Simulation summary

ordered Hf₀.₅Zr₀.₅Se₂ (#12), strained +4.5% in shear between [010] and [001] by PET-OMat-S+D3(BJ) (machine-learned potential) (remark: without LO-TO splitting) → highest phonon wavenumber at q = 0 (without LO–TO splitting) 245 cm-1
cubic perovskite BaZrO₃, +0.8% (110) biaxial strain by GGA-PBE (remark: without LO-TO splitting) → highest phonon wavenumber at q = 0 (without LO–TO splitting) 473 cm-1 [measured: unstrained BaZrO3 (cubic perovskite, Pm-3m): highest zone-centre phonon = 516 cm⁻¹ (single crystal, infrared reflectivity with Kramers-Kronig analysis)]